First-principles data

Within PET-OMAD-S (machine-learned potential), a neutral Te vacancy (next to 1 Mo and 2 Re) in MoReS2Te2 (Imm2) (24-atom cell, from the pure elements) is found to have a defect formation energy of 2.5 eV.
Within PBE, a neutral S vacancy (VS) (site 2 of 3) in a sheet of ordered As2S1.5Se1.5 (relative to the pure elements, supercell of 30 atoms) is found to have a defect formation energy of 1.0 eV.
Within PBE, a neutral Sb-on-Bi antisite defect (SbBi) (next to 4 Se and 2 Te) in a sheet of Bi2InSbTe3Se3 (relative to the pure elements, supercell of 20 atoms) is found to have a defect formation energy of 0.3 eV.
Within PET-OMAD-S (machine-learned potential), a neutral Si-on-Ge antisite defect (SiGe) in Pt3NiGeSi3 (Pm, no. 6) (relative to the pure elements, supercell of 32 atoms) is found to have a defect formation energy of -0.5 eV.
Within PBEsol, a neutral Si interstitial (Si_i) in HfPdSi (Pnma, no. 62) (relative to the pure elements, supercell of 24 atoms) (remark: doubtful: it includes the strain energy of another functional's geometry) is found to have a defect formation energy of 3.6 eV.
A neutral Te vacancy (VTe) (next to 2 Pb and 4 Sn) in PbSnTe2 (Cmmm, no. 65) (biaxially strained by -1% in the (110) plane ({100} in cubic notation), cell of 32 atoms, elemental reference states) was studied in r2SCAN (remark: doubtful: it includes the strain energy of another functional's geometry), where its defect formation energy equals 2.1 eV.
Within PET-OMat-S (machine-learned potential), a neutral Ni-on-Pd antisite defect (NiPd) in PdNiGe (P4/nmm, no. 129) (relative to the pure elements, supercell of 24 atoms) is found to have a defect formation energy of 0.8 eV.
Within SevenNet-l3i5 (machine-learned potential), the neutral H interstitial (H_i) in ordered Zr0.75Ti0.25O2 (I-42m, no. 121) (relative to the pure elements, supercell of 24 atoms) is found to have a defect formation energy of 1.4 eV.
Within PBE, a neutral Te-on-S antisite defect (TeS) (next to 3 Mo) in MoWS2Te2 (P3m1, no. 156) (relative to the pure elements, supercell of 24 atoms) (remark: doubtful: it includes the strain energy of another functional's geometry) is found to have a defect formation energy of 1.5 eV.
Within MACE-MPA-0 (machine-learned potential), a neutral In vacancy (VIn) (site 4 of 5) in ordered InP0.2As0.8 (Cm, no. 8) (relative to the pure elements, supercell of 30 atoms) is found to have a defect formation energy of 2.6 eV.
Within PBE, a neutral Sn vacancy (VSn) in ordered Sn0.25Si0.75 (P-4m2, no. 115) (32-atom host supercell, Si-rich regime) is found to have a defect formation energy of 2.8 eV.
Within PBE, a neutral Hf vacancy (VHf) in Hf2NP (R-3m, no. 166) (relative to the pure elements, supercell of 28 atoms) is found to have a defect formation energy of 2.3 eV.
Within r2SCAN, a neutral Si-on-Ni antisite defect (SiNi) (site 3 of 3) in PdNi3Si4 (Pm, no. 6) (relative to the pure elements, supercell of 32 atoms) is found to have a defect formation energy of 2.8 eV.
A neutral Si vacancy in Si (Ia-3) (32-atom cell, from the pure elements) was studied in PBE, where its defect formation energy equals 1.9 eV. Experiment gives Si (Fd-3m) a vacancy formation energy of 4 eV (single crystal, approximate value, deduced from VH4 complex concentration, quenching of hydrogen-doped samples).
Within r2SCAN, a neutral W vacancy (VW) in ordered W0.5Mo0.5Te2 (P-6m2, no. 187) (relative to the pure elements, supercell of 24 atoms) (remark: doubtful: it includes the strain energy of another functional's geometry) is found to have a defect formation energy of 2.6 eV.
Within PBEsol, a neutral Pt vacancy (VPt) in orthorhombic platinum silicide (Pnma, no. 62) (32-atom host supercell, Si-rich regime) is found to have a defect formation energy of 0.4 eV.
Within PBEsol, a neutral O vacancy (5-fold site) in YAlO3 (Imma) (40-atom cell, from the pure elements) is found to have a defect formation energy of 6.6 eV.
Within MACE-MPA-0 (machine-learned potential), a neutral Na vacancy in NaTiO2 (R3m) (28-atom cell, from the pure elements) is found to have a defect formation energy of -0.3 eV.
The neutral H interstitial (H_i) in Mg2CdZn2O5 (Cm, no. 8) (relative to the pure elements, supercell of 30 atoms) was studied in PBEsol (remark: doubtful: it relaxed to a cell whose proportions differ from the given one's by over 8%), where its defect formation energy equals 0.1 eV.
A neutral Te-on-Se antisite defect (TeSe) in ordered WSe0.5Te1.5 (P3m1, no. 156) (relative to the pure elements, supercell of 24 atoms) was studied in rev-vdW-DF2, where its defect formation energy equals 0.6 eV.
A neutral Hf vacancy (VHf) in ordered Hf0.5Ti0.5O2 (C2/m, no. 12) (relative to the pure elements, supercell of 36 atoms) was studied in PBEsol (remark: doubtful), where its defect formation energy equals 15.5 eV.
Within PBE+D3(BJ), the neutral H interstitial (H_i) in NbMoSe4 (P-3m1, no. 164) (relative to the pure elements, supercell of 36 atoms) (remark: doubtful: the cell's symmetry or starting geometry may have kept it from a lower structure) is found to have a defect formation energy of 0.7 eV.
Within optB86b-vdW, a neutral monovacancy (VCr) in Cr (chromium) (Im-3m, no. 229) (relative to the pure elements, supercell of 32 atoms) (remark: doubtful: it includes the strain energy of another functional's geometry) is found to have a defect formation energy of 2.9 eV. In the lab, Cr (Im-3m) shows a vacancy formation energy of 2 eV (give or take 0.2, from 296 to 2,049 K, by positron annihilation).
A neutral Pb vacancy (VPb) (next to 4 Ge) in PbSiGe2 (P3m1, no. 156) (relative to the pure elements, supercell of 32 atoms) was studied in LDA, where its defect formation energy equals 0.6 eV.